aluminium nitride, ε_[0001] = -2%, uniaxial by MEAM (force field) (remark: without LO-TO splitting) → highest zone-center phonon 790 cm⁻¹; vs lab value: AlN (F-43m): highest zone-centre phonon = 646 cm⁻¹ (film, infrared spectroscopic ellipsometry)
tin(IV) oxide in P6_3/mmc, No. 194 by PBEsol → formation energy -1.24 eV per atom; vs lab value: SnO2 (P42/mnm): formation enthalpy = -577.6 kJ/mol (298 K)
ordered Mg0.75Hg0.25S0.25Te0.75 in Pmm2, No. 25 by PBEsol → hole mass (harmonic mean over directions) 0.311 m_e, shear modulus (Hill average) 12.70 GPa, Young's modulus (Hill average) 34.49 GPa
ordered Ge0.2Si0.8 in R-3m, No. 166, -1% biaxial strain parallel to (0001) by GFN1-xTB (tight binding) → volume 22.1 Å³ per atom
ordered AlSe0.75S0.25 in P3m1, No. 156, +0.8% biaxial strain parallel to (0001) by MACE-MPA-0+D3(BJ) (machine-learned potential) → energy relative to the unstrained cell 1.076 meV/atom, mean in-plane stress, positive in tension 0.870 GPa
ordered Hf0.75Zr0.25 in Pmm2, No. 25, under an applied pressure of 1 GPa by PET-OMat-S (machine-learned potential) → volume 22.4 Å³ per atom
FeB-type titanium monosilicide in Pnma, No. 62, +0.75% biaxial strain parallel to (001) by r2SCAN → volume 14.9 Å³ per atom
ordered InP0.2As0.8 in R3m, No. 160 by PET-MAD-S 1.6 (machine-learned potential) → bulk modulus 57 GPa
Na2HOI in Pnma, No. 62 by PBEsol → lowest optical phonon at the zone centre (negative if imaginary) 26.44 cm⁻¹
ordered Hf0.5Zr0.5S2 in Cmmm, No. 65, under an applied pressure of 4 GPa by PBEsol → lattice constant a 8.441 Å, lattice constant b 8.446 Å, lattice constant c 3.619 Å, density 5.122 g/cm³, mean distance to the nearest neighbour 2.478 Å, mean distance from the S site to its 3 nearest neighbours 2.495 Å
Sn2PbSi5 in Cmm2, No. 35 by GFN1-xTB (tight binding) → lowest optical phonon at the zone centre (negative if imaginary) 37.15 cm⁻¹
ordered Mg0.5Zn1.5PbSe3 in P31m, No. 157 by PBE → hole mass (harmonic mean over directions) 0.454 m_e
MgCdHgTe3 in P3m1, No. 156 by PBEsol → formation energy -0.43 eV per atom
Sn5MgO6 in Pm, No. 6 by LDA → electron effective mass 0.43 electron masses
Cd3Mg3S5Te in P3m1, +6.75% shear strain between [0001] and [1-100] by PBEsol → calculated smallest direct gap 0.167 eV
ZnFeNiO4 in Imma, +1% biaxial strain in the (100) plane by r2SCAN → magnetic moment 0.29 μB per atom
InSb3Te6, two-dimensional crystal by HSE06 (remark: doubtful) → ionization energy 5.29 eV
ilmenite-type SnMnO3 by PBEsol → calculated band gap 0.00 eV
Ga7AlP3As5 in Cm by PET-OMAD-S+D3(BJ) (machine-learned potential) (remark: without LO-TO splitting) → highest zone-center phonon 429 cm⁻¹
ordered Sc0.25In0.5Ga0.25N in Cm, No. 8 by revTPSS → volume 14.4 Å³ per atom
LiYFeF6 in Cc by r2SCAN → magnetic moment 0.44 μB per atom
Cu6Al5 in C2/c, +3% biaxial strain in the (001) plane by PBEsol → density of states within about 0.4 eV of the Fermi level 0.334 states/eV per atom, energy relative to the unstrained cell 9.759 meV/atom, mean in-plane stress, positive in tension 3.290 GPa
wurtzite GeC in P63mc, started as wurtzite by AM05 (remark: doubtful: it includes the strain energy of another functional's geometry) → formation energy 0.39 eV per atom
MnCrTi2O6 in R3, No. 146 by PBEsol → magnetic moment 0.70 μB per atom